DFT results

MACE-MPA-0 (machine-learned potential) predicts that a neutral Cu_{i} center in Ge2Si5 (No. 44) (28-atom cell, Si-rich) has a defect formation enthalpy ΔH_f of 1.2 eV.
DFT (PBE) gives a (11-20)-oriented AlGaBAs3 surface (No. 156) (3.8 Å film) a valence band maximum below the vacuum level of 5.5 eV.
PBE+D3 predicts that BiSb3SeTe5 (No. 8) (remark: doubtful: it includes the strain energy of another functional's geometry) has a ΔH_f of -0.2 eV atom⁻¹.
r2SCAN meta-GGA gives MoWTe4 (No. 11) (remark: doubtful: it includes the strain energy of another functional's geometry) a ΔH_f of -0.2 eV atom⁻¹.
WC gives Ir2Sr (No. 141) (under -1% of biaxial strain in the (001) plane) a DOS within ~0.4 eV of E_F of 0.952 states/eV per atom.
DFT (PBEsol) gives a (11-20)-oriented ZnCdS2 surface (No. 160) (6.0 Å film) a computed min. direct gap of 1.967 eV.
When CuF2 (P21/c) is measured, a = 3.294, b = 4.568, c = 5.358 Å (4.2 K, neutron powder diffraction, on the paper's own axes) and the density is 4.85 g/cm³. DFT (PBEsol) gives monoclinic CuF2 an a of 3.158 Å, a unit-cell edge length b of 4.625 Å, a cell parameter along the c axis of 5.409 Å, a D_calc of 5.009 g/cm³, an avg. NN distance r_NN of 1.920 Å and an angle between the a and c axes of the conventional cell of 121.6 °.
When SiC (F-43m) is measured, the band gap is 2.3 eV (β (cubic, 3C)). PBE0@PBE predicts that 3C-SiC has a computed VBM–CBM gap of 2.9 eV.
DFT (PBE) gives a Cd_{In} center (site 3 of 3) in GaInP2 (No. 156) (1 in 9) (remark: doubtful) a net spin magnetisation per cell of 0.367 Bohr magnetons and a highest spin magnetic moment among all atomic sites of 0.026 Bohr magnetons.
revTPSS predicts that Ge substituting for As in SrAs2O6 (P-31m) (1 in 6) has a computed widest DOS gap near the Fermi level E_F of 3.775 eV and a computed gap between the highest occupied and lowest unoccupied levels of 0.000 eV.
DFT (PBE) gives a neutral O vacancy (site 3 of 4) in BaSrTi2O6 (Pm) (30-atom cell) (remark: doubtful: the moment doesn't fit the electron count, so bands are partly filled on this k-mesh) a net spin magnetisation per cell of 0.841 Bohr magnetons and a highest spin magnetic moment among all atomic sites of 0.114 Bohr magnetons.
DFT (PBE) gives a (110)-oriented NbTiSi4 surface (No. 22) (4.1 Å film) (remark: doubtful: it includes the strain energy of another functional's geometry) a surface energy γ of 2.1 J/m^2.